Computed values

Compound & Symmetry & System & Method & Remark & Result & experiment \\
\hline
Cr$_{2}$Se$_{8}$Zr & P-3m1 & - & r2SCAN+rVV10 & doubtful: it includes the strain energy of another functional's geometry & formation enthalpy -0.24 eV per atom & - \\
AgHfW & P4/nmm & - & PBEsol & - & minimum optical phonon frequency ω$_{min}$ at the Γ point (imaginary modes negative) 78.46 cm-1 & - \\
NbVCl6 & Fm-3m & - & PBEsol & - & magnetic moment per atom 0.24 μB per atom & - \\
AlCoRuW & Pmmm & - & HSE06 & - & formation enthalpy -0.34 eV per atom & - \\
O$_{12}$Sc$_{6}$W & R-3 & (0001) biaxial strain, ε = +2.4% & PBEsol & doubtful & directionally averaged hole effective mass (harmonic mean) 1.021 m_e & - \\
Al$_{2}$Au$_{2}$Mg$_{2}$Sr & R-3m & - & rSCAN & doubtful: it includes the strain energy of another functional's geometry & formation enthalpy -0.50 eV per atom & - \\
CCo$_{6}$Hf$_{2}$ & Fm-3m & - & vdW-DF-cx & - & magnetic moment per atom 0.14 μB per atom & - \\
NbPt$_{2}$S$_{4}$Se$_{2}$ & C2/m & at 6 GPa & r2SCAN+D3(BJ) & - & mean atomic volume 18.2 A^3/atom & - \\
AlSSbZn & R3m & - & PET-OMat-S (machine-learned potential) & - & C44 25.14 GPa; Poisson's ratio (Voigt–Reuss–Hill average) 0.274; polycrystalline longitudinal sound velocity 4.596 km s⁻¹; shear sound speed (polycrystalline) 2.564 km s⁻¹; Debye temperature (elastic) 289.0 K & - \\
C$_{6}$H$_{14}$N$_{4}$O$_{4}$Se$_{2}$ & P-1 & - & r2SCAN+D3(BJ)-ATM & doubtful & CBM effective mass 3.53 m_e & - \\
F$_{2}$HgMn & C2/m & biaxially strained by +3% in the (001) plane, cell otherwise fixed & PBEsol & - & mean nearest-neighbor separation 2.468 Å; shortest center-to-vertex distance in the Hg coordination polyhedron 3.399 Å; first-shell Hg bond distance (max.) 3.649 Å & - \\
ordered Mo$_{0.5}$W$_{0.5}$Pt$_{3}$Ge$_{4}$ & R3 & - & r2SCAN & - & formation enthalpy -0.15 eV per atom & - \\
AlNiTi$_{6}$ & Pm-3 & biaxially strained by +1% in the (001) plane, cell otherwise fixed & r2SCAN & - & mean nearest-neighbor separation 2.528 Å; shortest center-to-vertex distance in the Al coordination polyhedron 2.827 Å; first-shell Al bond distance (max.) 2.846 Å & - \\
BiSe$_{2}$ (bismuth diselenide) & P-1 & at 3 GPa & GFN1-xTB (tight binding) & - & mean atomic volume 23.2 A^3/atom & - \\
CdHfO$_{6}$Sc$_{2}$ & P-6m2 & - & SevenNet-0 (machine-learned potential) & - & formation enthalpy -2.79 eV per atom & - \\
Co$_{4}$FeSi$_{2}$ & R-3m & - & PBEsol & - & formation enthalpy -0.36 eV per atom & - \\
TiCoGe & P63mc & - & PBEsol & - & formation enthalpy -0.64 eV per atom & - \\
Ag$_{6}$CoCu$_{5}$ & Immm & in the unit cell of CoPt$_{6}$Cu$_{5}$ & r2SCAN & - & magnetic moment per atom 0.16 μB per atom & - \\
C$_{6}$H$_{11}$F$_{6}$N$_{2}$P & P2$_{1}$/c & - & r2SCAN+rVV10 & - & CBM effective mass 3.50 m_e & - \\
B$_{2}$OTi$_{3}$ & C2/c & - & SevenNet-0 (machine-learned potential) & - & formation enthalpy -1.21 eV per atom & - \\
FePd$_{2}$Se$_{2}$ & Ibam & uniaxially strained by -2.4% along [010] & PBEsol & - & lattice constant a 5.916 Å; b 10.18 Å; c lattice constant 5.036 Å; ρ 9.343 g/cm^3; mean nearest-neighbor separation 2.364 Å; shortest center-to-vertex distance in the Fe coordination polyhedron 2.283 Å & FePd2Se2 (Ibam): a = 5.96, b = 10.576, c = 5.078 Å (single crystal, 295 K, single-crystal X-ray diffraction, on the paper's own axes) \\
S$_{2}$SeZn$_{3}$ & P6$_{3}$mc & at 8 GPa & GW (G0W0@r2SCAN) & - & theoretical E$_{g}$ (direct) 3.421 eV & - \\
As$_{2}$NiSrTi & I-4m2 & - & HSE06 & doubtful & theoretical bandgap 0.42 eV & - \\
In$_{3}$Rh$_{4}$Sc & R-3m & - & PBEsol & - & C33 306.0 GPa; C44 47.71 GPa; Poisson's ratio (Voigt–Reuss–Hill average) 0.353; polycrystalline longitudinal sound velocity 4.895 km s⁻¹; shear sound speed (polycrystalline) 2.336 km s⁻¹; Debye temperature (elastic) 309.5 K & - \\